First-principles data

PBEsol gives Sr$_{2}$CdZnO$_{2}$Se$_{2}$ (space group P3m1, #156) a heat of formation of -1.75 eV per atom. PBEsol+DMFT predicts that PdNb$_{2}$Se$_{6}$ (space group C2/m, #12) (biaxially strained by -1% in the (100) plane) has a largest long-lived d-shell local moment in the paramagnetic state of 0.072 Bohr magnetons, a largest instantaneous d-shell moment m$_{inst}$ of 1.673 Bohr magnetons and a quasiparticle mass enhancement factor m*/m$_{b}$ of 1.066. CHGNet 0.3.0 (machine-learned potential) gives FeCoPdNi (space group P2/m, #10) (biaxially strained by -0.5% in the (001) plane) a mean atomic volume of 12.2 Å^3/atom. r²SCAN gives CaFe$_{7}$O$_{12}$ (space group Im$\bar{3}$, #204) (remark: not the ground state; doubtful: it includes the strain energy of another functional's geometry) a heat of formation of -1.59 eV per atom. HSE12s predicts that BAl$_{2}$N$_{2}$As (space group P3m1, #156) has a theoretical band gap E$_{g}$ of 1.40 eV. GFN1-xTB (tight binding) predicts that Rh$_{7}$Li (space group Fm$\bar{3}$m, #225) has a frequency of the lowest Γ-point optical mode (negative values denote imaginary frequencies) of 106.4 cm-1. EV93 gives Pb5MgSe3Te3 (space group P3m1) a theoretical direct gap E$_{g}$,dir of 1.026 eV. AM05 predicts that Ba4TiRu3O12 (space group R-3m) (at 7.5 GPa) has a DOS within ~0.4 eV of E$_{F}$ of 0.481 states/eV per atom, a spin polarization near E$_{F}$ of -9.49 % and a max. atomic spin moment m$_{s}$ of 0.618 Bohr magnetons. TM gives In2B2Al3Sb7 (space group R3m) a mean atomic volume of 27.2 Å^3/atom. HSE06+D3(BJ) gives C$_{8}$H$_{5}$ClN$_{4}$ (space group P$\bar{1}$, #2) (P = 3 GPa) a theoretical direct gap E$_{g}$,dir of 3.637 eV. PBEsol predicts that MgCdZn$_{2}$O$_{4}$ (space group R3m, #160) (uniaxial strain ε = -2% along [0001]) has a total energy per atom referenced to zero strain of 2.866 meV per atom and a uniaxial stress σ (positive in tension) of -3.276 GPa. HSE06 gives BaSrGe$_{2}$Se$_{4}$ (space group P2/m, #10) (remark: doubtful: it includes the strain energy of another functional's geometry) a heat of formation of -1.11 eV per atom. HSE06 gives Sr$_{2}$CdGeN (space group P2$_{1}$/m, #11) (biaxially strained by -2% in the (001) plane) a DOS within ~0.2 eV of E$_{F}$ of 0.336 states/eV per atom and an average in-plane stress (tensile positive) of -2.169 GPa. PET-OMAD-S (machine-learned potential) gives Ge$_{3}$Si$_{4}$C$_{3}$ (space group Cm, #8) (P = 4 GPa) a mean atomic volume of 13.7 Å^3/atom. PBEsol+U gives DySnO (space group P4/nmm) (remark: not the ground state) a theoretical band gap E$_{g}$ of 0.00 eV. vdW-DF3-opt2 gives xenon (space group P6$_{3}$/mmc, #194) a bulk modulus B of 4 GPa. In the lab, it shows a bulk modulus of 4.3 GPa (hcp). Stillinger-Weber (force field) predicts that ordered HgSe$_{0.2}$Te$_{0.8}$ (space group I$\bar{4}$m2, #119) (strained +3.6% in shear between [001] and [110]) has a total energy per atom referenced to zero strain of 2.412 meV per atom and a stress in shear of 0.642 GPa. SCAN+rVV10 gives C5OsSe5 (space group C2/c) (on the lattice of C5FeSe5) a theoretical direct gap E$_{g}$,dir of 1.375 eV. PBEsol gives Ti$_{5}$CuNi$_{2}$ (space group P4/mmm, #123) a mean atomic volume of 13.9 Å^3/atom. HSE06+D3 gives 3R-molybdenum(IV) sulfide (strained +2.25% in shear between [11$\bar{2}$0] and [0001]) a theoretical direct gap E$_{g}$,dir of 2.280 eV, a harmonic mean of the directional hole effective masses of 0.714 m₀, a total energy per atom referenced to zero strain of 0.005 meV per atom and a stress in shear of 0.293 GPa. When unstrained MoS2 (2H, P63/mmc) is measured, the hole mass is 0.8 m_e (in the basal plane, 20 K, ARPES). PBEsol gives Ba$_{2}$Sc$_{3}$GaO$_{8}$ (space group P3, #143) a theoretical direct gap E$_{g}$,dir of 3.466 eV. PBEsol predicts that Fe$_{7}$Ni (space group Pmmm, #47) (under biaxial strain of -2.25% in the (001) plane, other dimensions fixed) has a magnetization M of 2.02 μB per atom. r²SCAN gives cubic AlPd4U (space group F-43m, #216) (remark: doubtful: a missing or small moment may come from starting with too little spin, or none) a DOS within ~0.2 eV of E$_{F}$ of 1.836 states/eV per atom. HSE06+BSE predicts that Ba2GeO4 (space group Ama2) has a real part of the complex refractive index at 589 nm with excitonic effects of 1.938. In the lab, Ba2GeO4 (orthorhombic, Pnma) shows a refractive index of 1.83 (at 589 nm, least principal value). HSE12 gives Al2Ga3N3As2 (space group C2) a theoretical direct gap E$_{g}$,dir of 2.414 eV. HSE12s predicts that a two-dimensional crystal of ordered SnSe$_{0.5}$Te$_{0.5}$ has a theoretical direct gap E$_{g}$,dir of 1.213 eV and a harmonic mean of the directional hole effective masses of 0.186 m₀. HSE06 gives CuGe$_{2}$As$_{3}$ (space group Cc, #9) (P = 1.5 GPa) a theoretical direct gap E$_{g}$,dir of 0.243 eV. PBEsol+DMFT gives VSiSe (space group P4/nmm, #129) a largest long-lived d-shell local moment in the paramagnetic state of 0.270 Bohr magnetons, a largest instantaneous d-shell moment m$_{inst}$ of 1.854 Bohr magnetons and a quasiparticle mass enhancement factor m*/m$_{b}$ of 1.296. PET-MAD-S 1.6 (machine-learned potential) gives lithium hexafluorotantalate (space group P4$_{2}$/mcm, #132) an isotropic shear modulus μ (Hill approximation) of 11.70 GPa, an E$_{VRH}$ of 31.67 GPa, a second-order elastic constant C$_{11}$ of 80.33 GPa, a second-order elastic constant C$_{12}$ of 20.72 GPa, a second-order elastic constant C$_{13}$ of 17.46 GPa and a second-order elastic constant C$_{33}$ of 57.51 GPa. SCAN gives W$_{2}$MoSe$_{4}$Te$_{2}$ (space group P3m1, #156) (biaxially strained by +0.75% in the (0001) plane) a harmonic mean of the directional hole effective masses of 0.778 m₀. r2SCAN+D3(BJ) gives tantalum(IV) selenide (space group R$\bar{3}$m, #166) (biaxially strained by +0.8% in the (0001) plane) an out-of-plane strain ε$_{⊥}$ for the (0001) orientation of -0.305 %. MACE-MPA-0 (machine-learned potential) predicts that YRh$_{2}$GaGe (space group P4/nmm, #129) has a bulk modulus B of 118 GPa.